Computed values

## ordered Zr0.5Ti0.5Si2 (space group Amm2), +0.5% [010] uniaxial strain
DFT-PBEsol results
computed bandgap energy: 0.00 eV

## WMoN (space group Imma), shear strain of +4.5% between the [100] and [001] directions
WC results
density of states within about 0.2 eV of the Fermi energy: 0.505 states/eV per atom

## ordered Sn0.25Ge0.75 (space group R3m), +2% [0001] uniaxial strain
DFT-PBEsol results
a: 4.159 Å
cell parameter along the c axis: 20.90 Å
D_calc: 5.356 g/cc
average nearest-neighbour interatomic distance: 2.526 Å
shortest Sn–neighbor distance in the first coordination shell: 2.603 Å
d_max from Sn to its first coordination shell: 2.678 Å

## Si3C5, sheet, in-plane strain: +1.6%, biaxial
DFT-PBEsol results
computed smallest direct gap: 1.222 eV

## Na3IrMn2O6 (space group C2/m)
PBE+U results
formation energy from the elements: -1.78 eV/atom

## FeTaO2S2 (space group P2/m)
DFT-PBEsol results
average of the 3 shortest interatomic distances from the S site: 2.298 Å

## HfSn3O8 (space group P-4m2)
GW (G₀W₀@PBE) results
computed bandgap energy: 2.48 eV

## ordered SnS1.5Se0.5 (space group Pmc21)
SevenNet-0+D3(BJ) (machine-learned potential) results
V/N: 23.2 Å3/atom

## WCo3Si4 (space group R3)
SevenNet-l3i5 (machine-learned potential) results
remark: without LO-TO splitting
highest-frequency Γ mode without LO–TO splitting: 440 1/cm

## ordered Mg0.5Zn0.5O (space group Cm), +4.5% [001] uniaxial strain
HSE06@PBE results
computed smallest direct gap: 3.467 eV
experiment: Mg0.5Zn0.5O (alloy, P63mc): band gap 4.5 eV (film)

## SiGe (space group P21/m), -2.4% biaxial strain in the (001) plane
DFT-PBE results
V/N: 21.3 Å3/atom

## ordered In0.875Ga0.125Te0.125Se0.875 (space group P3m1), shear strain of +3% between the [11-20] and [1-100] directions
rev-vdW-DF2 results
average nearest-neighbour interatomic distance: 2.661 Å
shortest In–neighbor distance in the first coordination shell: 2.633 Å
d_max from In to its first coordination shell: 2.816 Å

## ordered Ga0.4Al0.6P0.2Sb0.8 (space group R3m), biaxial ε∥ = -1%, (0001) plane
DFT-r2SCAN results
V/N: 26.9 Å3/atom

## Ti2CO2 (space group I-4m2), external pressure of 4 GPa
DFT-PBE results
lowest zone-centre optic mode frequency (negative when imaginary): 164.0 1/cm

## KLaHfNbO6 (space group F-43m), external pressure of 4.5 GPa
TPSS results
density of states within about 0.2 eV of the Fermi energy: 0.236 states/eV per atom

## Cr12Fe11C6 (space group Fm-3m)
DFT-PBE results
formation energy from the elements: 0.01 eV/atom

## WSSe, sheet, on the lattice of TiSSe
DFT-PBEsol results
remark: doubtful
ionization potential (IP): 5.62 eV

## ordered Sn0.75Si0.25O2 (space group Cmmm), +3% axial strain along [001] at fixed cross-section
DFT-PBE results
computed bandgap energy: 0.55 eV

## ordered InTe0.5Se0.5 (space group P3m1)
PET-OMAD-S+D3(BJ) (machine-learned potential) results
V/N: 29.9 Å3/atom

## ordered GeS0.5Se0.5 (space group R-3m), external pressure of 6 GPa
DFT-r2SCAN results
V/N: 19.3 Å3/atom

## Nb5C2N3 (space group R-3m)
DFT-PBE results
remark: doubtful
density of states within about 0.2 eV of the Fermi energy: 0.413 states/eV per atom

## CaPd2P2 (space group I4/mmm), +3% biaxial strain in the (001) plane
DFT-PBEsol results
lowest zone-centre optic mode frequency (negative when imaginary): 82.72 1/cm

## ordered AlP0.5As0.5 (space group R3m), (0001) biaxial strain, ε∥ = +1.5%, ε⊥ = 0
HSE06@PBE results
computed smallest direct gap: 2.679 eV

## Zr2TaMoC4 (space group C2/m), +3% biaxial strain in the (100) plane, other dimensions held
DFT-PBE results
computed bandgap energy: 0.00 eV

## AuHO2, sheet, -0.75% uniaxial strain along a shortest lattice vector
DFT-PBE results
remark: doubtful
a: 3.058 Å

## NaAgO (space group R3m)
MACE-MPA-0 (machine-learned potential) results
formation energy from the elements: -0.65 eV/atom

## lanthanum scandium oxide (space group P2/m)
rev-vdW-DF2 results
computed bandgap energy: 2.78 eV
experiment: LaScO3 (Pnma): band gap 6.0 eV (onset of optical conductivity)

## ordered Ba2Zr0.5Ti0.5SnO6 (space group I4/mmm), biaxial ε∥ = +2%, (100) plane
DFT-PBEsol results
total energy per atom referenced to zero strain: 10.46 meV per atom
average in-plane stress (σxx + σyy)/2 (tensile > 0): 6.054 GPa

## AuGaO2 (space group P3m1)
PBE+D3(BJ) results
D_calc: 9.174 g/cc
average nearest-neighbour interatomic distance: 1.963 Å
a: 3.108 Å
cell parameter along the c axis: 6.464 Å
average of the 4 shortest interatomic distances from the Ga site: 1.904 Å

## Sn2CSi5 (space group Cmm2), -2.25% uniaxial strain along [010], other dimensions held
revPBE+D3(BJ) results
total energy per atom referenced to zero strain: 5.167 meV per atom
longitudinal stress in uniaxial tension (+) or compression (−): -3.677 GPa

## WIrO6 (space group P4/mmm)
PET-MAD-S 1.6 (machine-learned potential) results
V/N: 13.4 Å3/atom

## GaAlO3 (space group R3c)
DFT-PBEsol results
D_calc: 5.273 g/cc
average nearest-neighbour interatomic distance: 1.885 Å
a: 4.890 Å
cell parameter along the c axis: 13.20 Å
average of the 6 shortest interatomic distances from the Ga site: 2.005 Å